Calculated properties

Within r2SCAN+rVV10, Th3SbN3F3 (R3m, rhombohedral) is found to have a V/N of 17.6 Å³ per atom.

Within PBE, LuOs2Si (lutetium osmium silicide) (R-3m, rhombohedral) is found to have a total magnetic moment per atom of 0.00 μ_B/atom.

FeNiB2 (iron nickel boride) (Pmc21, orthorhombic) (no spin) was studied in r²SCAN, where its ρ_calc equals 7.34 g/cm³, its cohesive energy equals 5.63 eV per atom and its total DOS at the Fermi energy equals 0.06 per eV per atom.

CaTa2B6 (P6/mmm) was studied in PBE, where its shear modulus equals 225.8 GPa and its Young modulus equals 516 GPa.

antimony selenide (Sb2Se3) (P-3m1, trigonal) was studied in r2SCANh, where its total magnetic moment per atom equals 0.00 μ_B/atom.

BiGeTaO6 (C2) was studied in r2SCAN+rVV10, where its total magnetic moment per atom equals 0.00 μ_B/atom.

Within PBEsol, at 300 K with vibrations, Ta2NbN3 (tantalum niobium nitride) (P-62m, hexagonal) is found to have an atomic volume at room temperature with phonon contributions (PBEsol) of 10.72 Å³ per atom.

Within r2SCAN+rVV10, ThGeF8 (Cmcm) is found to have a V/N of 15.2 Å³ per atom.

beta-cesium lead bromide was studied in HSEsol, where its total magnetic moment per atom equals 0.00 μ_B/atom.

Li2MnCrO4 (lithium manganese chromium oxide) (P-1, triclinic) was studied in r2SCAN+U, where its ρ_calc equals 4.29 g/cm³.

fcc chromium dihydride was studied in PBE, where its V/N equals 5.9 Å³ per atom.

Within r2SCAN+U+rVV10, lithium manganese(III) oxide (LiMnO2) (Pnma, orthorhombic) is found to have a highest magnetic moment on any atom of 3.29 μ_B, a spontaneous magnetization of 0.00 T and an E(lowest non-FM order) − E(FM) of -48 meV per magnetic atom. When LiMnO2 (Pmmn) is measured, the ordered moment is 3.69 μB (for Mn, at 11 K, by neutron diffraction, on a powder).

Within r²SCAN, IrCdGe (iridium cadmium germanide) (P4/nmm, tetragonal) (no spin) is found to have a V/N of 17.8 Å³ per atom.

Within r²SCAN, CaCu5-type YCo5 is found to have a formation enthalpy of -0.07 eV per atom.

Within HSEsol, CsAlTeS (Ima2, orthorhombic) is found to have a V/N of 32.1 Å³ per atom.

tetragonal perovskite potassium chromium trifluoride (element: Cr) was studied in r2SCAN+U+V (U and V by linear response), where its E_g (r2SCAN+U+V) equals 4.04 eV.